DFT results

r²SCAN gives PtAg3 [Pm-3m] a C44 of 54.67 GPa, an isotropic Poisson ratio (VRH) of 0.377, a longitudinal sound velocity vl (polycrystalline) of 3.783 km/s, a polycrystalline transverse sound velocity of 1.683 km/s and a θD^el of 221.6 K.

LDA gives fluorite-type LuH2 [Fm-3m] a C44 of 84.34 GPa, an isotropic Poisson ratio (VRH) of 0.241, a longitudinal sound velocity vl (polycrystalline) of 4.406 km/s, a polycrystalline transverse sound velocity of 2.575 km/s and a θD^el of 396.4 K. In experiments on LuH2 (Fm-3m), the Debye temperature is 361 K.

SevenNet-0 (machine-learned potential) gives Al2InN6Sc3 [P3m1] a C44 of 53.42 GPa, an isotropic Poisson ratio (VRH) of 0.340, a longitudinal sound velocity vl (polycrystalline) of 7.464 km/s, a polycrystalline transverse sound velocity of 3.674 km/s and a θD^el of 515.8 K.

PET-OMat-S (machine-learned potential) gives MnO2SSr [P4/mmm] (remark: not the ground state) a C44 of 18.69 GPa, an isotropic Poisson ratio (VRH) of 0.289, a longitudinal sound velocity vl (polycrystalline) of 5.400 km/s, a polycrystalline transverse sound velocity of 2.940 km/s and a θD^el of 391.3 K.

PET-OMat-S+D3(BJ) (machine-learned potential) predicts that C2HfSi [P63mc] has a C44 of 20.80 GPa, an isotropic Poisson ratio (VRH) of 0.372, a longitudinal sound velocity vl (polycrystalline) of 5.532 km/s, a polycrystalline transverse sound velocity of 2.494 km/s and a θD^el of 355.6 K.

PET-MAD-S 1.6 (machine-learned potential) predicts that elemental sulfur (S) [P3121] (remark: doubtful: it relaxed to a cell whose proportions differ from the given one's by over 8%) has a C44 of 4.04 GPa and an isotropic Poisson ratio (VRH) of 0.297. Experiment gives S (amorphous, glassy) a Poisson's ratio of 0.379 (273 K).

SevenNet-0+D3(BJ) (machine-learned potential) predicts that HgCdZnTe3 [P3m1] has a C44 of 8.34 GPa.

PBE gives Ag2MgSc [Fm-3m] a C44 of 42.53 GPa, an isotropic Poisson ratio (VRH) of 0.331, a longitudinal sound velocity vl (polycrystalline) of 4.247 km/s, a polycrystalline transverse sound velocity of 2.133 km/s and a θD^el of 265.4 K.

PET-OMat-S+D3(BJ) (machine-learned potential) gives Cd3MgS6Zn2 [P3m1] a C44 of 16.94 GPa, an isotropic Poisson ratio (VRH) of 0.354, a longitudinal sound velocity vl (polycrystalline) of 4.633 km/s, a polycrystalline transverse sound velocity of 2.201 km/s and a θD^el of 260.3 K.

PET-OMat-S (machine-learned potential) predicts that AgCo2 [P-3m1] has a C44 of 42.04 GPa, an isotropic Poisson ratio (VRH) of 0.324, a longitudinal sound velocity vl (polycrystalline) of 4.795 km/s, a polycrystalline transverse sound velocity of 2.447 km/s and a θD^el of 344.6 K.

SevenNet-0 (machine-learned potential) gives O6Sr2TaZr [P4/mmm] a C44 of 51.13 GPa, an isotropic Poisson ratio (VRH) of 0.306, a longitudinal sound velocity vl (polycrystalline) of 6.324 km/s, a polycrystalline transverse sound velocity of 3.346 km/s and a θD^el of 460.5 K.

PET-MAD-S 1.6 (machine-learned potential) predicts that Ga2AlPAs2 [I-4m2] has a C44 of 54.64 GPa, an isotropic Poisson ratio (VRH) of 0.245, a HV (empirical estimate) of 6.430 GPa, a longitudinal sound velocity vl (polycrystalline) of 5.372 km/s, a polycrystalline transverse sound velocity of 3.120 km/s and a θD^el of 368.0 K.

Stillinger-Weber (force field) predicts that Cd5HgSe2Te4 [P3m1] has a C44 of 19.23 GPa, an isotropic Poisson ratio (VRH) of 0.299, a longitudinal sound velocity vl (polycrystalline) of 3.446 km/s, a polycrystalline transverse sound velocity of 1.844 km/s and a θD^el of 193.5 K.

MACE-MPA-0 (machine-learned potential) gives AlInO6Sc2 [R3] a C44 of 80.82 GPa, an isotropic Poisson ratio (VRH) of 0.286, a longitudinal sound velocity vl (polycrystalline) of 7.653 km/s, a polycrystalline transverse sound velocity of 4.193 km/s and a θD^el of 619.1 K.

SevenNet-l3i5 (machine-learned potential) predicts that AlNbRu2 [P4/mmm] has a C44 of 98.22 GPa and an isotropic Poisson ratio (VRH) of 0.377.

SevenNet-l3i5 (machine-learned potential) predicts that HfMoN2 [P-3m1] has a C44 of 91.20 GPa, an isotropic Poisson ratio (VRH) of 0.372, a longitudinal sound velocity vl (polycrystalline) of 6.554 km/s, a polycrystalline transverse sound velocity of 2.957 km/s and a θD^el of 443.2 K.

MACE-MPA-0 (machine-learned potential) predicts that CrN3TiZr [P3m1] (remark: not the ground state) has a C44 of 130.2 GPa.

PBEsol gives Be2CoHf [Fm-3m] a C44 of 74.32 GPa and an isotropic Poisson ratio (VRH) of 0.394.

MACE-MPA-0 (machine-learned potential) gives CuGaNiTi [P4mm] a C44 of 55.50 GPa and an isotropic Poisson ratio (VRH) of 0.376.

non-SCC DFTB (tight binding) gives α-quartz silicon(IV) oxide a C44 of 46.73 GPa, an isotropic Poisson ratio (VRH) of 0.015, a longitudinal sound velocity vl (polycrystalline) of 5.142 km/s, a polycrystalline transverse sound velocity of 3.609 km/s and a θD^el of 505.3 K. As measured, it has a C44 of 58.65 GPa (α-quartz, single crystal, 298 K), a Poisson's ratio of 0.08 (quartz), a longitudinal speed of sound of 5900 m/s (quartz), a transverse speed of sound of 4.09 km/s (295 K, Voigt-Reuss-Hill average of measured elastic constants) and a Debye temperature of 570 K (quartz, 298 K, from elastic constants, from room-temperature elastic constants).

PET-OMat-S (machine-learned potential) gives Ge2Ni6Si [P-6] a C44 of 92.26 GPa, an isotropic Poisson ratio (VRH) of 0.337, a longitudinal sound velocity vl (polycrystalline) of 5.597 km/s, a polycrystalline transverse sound velocity of 2.776 km/s and a θD^el of 408.9 K.

MACE-MPA-0 (machine-learned potential) predicts that NiRh2 [I4/mmm] has a C44 of 143.5 GPa, an isotropic Poisson ratio (VRH) of 0.300, a longitudinal sound velocity vl (polycrystalline) of 5.951 km/s, a polycrystalline transverse sound velocity of 3.181 km/s and a θD^el of 446.8 K.

GFN1-xTB (tight binding) predicts that AsGa3P2 [P3m1] has a C44 of 31.87 GPa, an isotropic Poisson ratio (VRH) of 0.270, a HV (empirical estimate) of 5.338 GPa, a longitudinal sound velocity vl (polycrystalline) of 5.185 km/s, a polycrystalline transverse sound velocity of 2.912 km/s and a θD^el of 339.4 K.

PBE predicts that wurtzite InSb [P63mc] (remark: doubtful) has a C44 of 15.77 GPa, an isotropic Poisson ratio (VRH) of 0.288, a HV (empirical estimate) of 2.777 GPa, a longitudinal sound velocity vl (polycrystalline) of 3.375 km/s, a polycrystalline transverse sound velocity of 1.842 km/s and a θD^el of 184.8 K. In experiments on InSb (F-43m), the Poisson's ratio is 0.298 (isotropic average of measured elastic constants), the Knoop hardness is 2.2 GPa, the longitudinal speed of sound is 3.59 km/s (293 K), the transverse speed of sound is 1.91 km/s (293 K) and the Debye temperature is 205 K (from elastic constants, ultrasonic elastic constants at low temperature).

PET-OMat-S (machine-learned potential) predicts that tantalum(III) nitride (TaN) [P-62m] has a C44 of 192.5 GPa, an isotropic Poisson ratio (VRH) of 0.256, a longitudinal sound velocity vl (polycrystalline) of 6.252 km/s, a polycrystalline transverse sound velocity of 3.579 km/s and a θD^el of 523.5 K.

SevenNet-0+D3(BJ) (machine-learned potential) gives InSbSe2Te [R3m] a C44 of 6.08 GPa and an isotropic Poisson ratio (VRH) of 0.436.

MACE-MPA-0 (machine-learned potential) predicts that zirconium silicon selenide (ZrSiSe) [P4/nmm] (in the unit cell of ZrSiS) has a C44 of 113.0 GPa, an isotropic Poisson ratio (VRH) of 0.264, a longitudinal sound velocity vl (polycrystalline) of 7.491 km/s, a polycrystalline transverse sound velocity of 4.240 km/s and a θD^el of 548.0 K.

MACE-MPA-0 (machine-learned potential) gives barium aluminum niobate (Ba2AlNbO6) [P4/mmm] (in the unit cell of Pb2AlNbO6) a C44 of 114.1 GPa.

LDA predicts that elemental tin (Sn) [P63/mmc] has a C44 of 23.69 GPa, an isotropic Poisson ratio (VRH) of 0.248, a HV (empirical estimate) of 4.197 GPa, a longitudinal sound velocity vl (polycrystalline) of 3.724 km/s, a polycrystalline transverse sound velocity of 2.155 km/s and a θD^el of 222.2 K. In the lab, Sn (I41/amd) shows a transverse speed of sound of 1.67 km/s (293 K, isotropic solid). In the lab, Sn (phase not stated) shows a microindentation hardness of 7.1 kgf/mm², or 0.0696 GPa (projected-area hardness from both Knoop diagonals, 0.98 N load, high-purity metal, Knoop indenter), a longitudinal speed of sound of 3.32 km/s (bulk (plate) velocity) and a Debye temperature of 200 K (low-temperature limit). In the lab, Sn (tetragonal, I41/amd) shows a Poisson's ratio of 0.33 (298 K).

PET-MAD-S 1.6 (machine-learned potential) gives zinc monoselenide (ZnSe) [P63mc] (in the unit cell of ZnS) a C44 of 20.46 GPa.

MACE-MPA-0 (machine-learned potential) predicts that Fe2Ge2MnPt [P3m1] has a C44 of 20.54 GPa.

PBEsol predicts that Ag2GaLi [Fm-3m] (in the unit cell of LiAg2Al) has a C44 of 59.36 GPa and an isotropic Poisson ratio (VRH) of 0.335.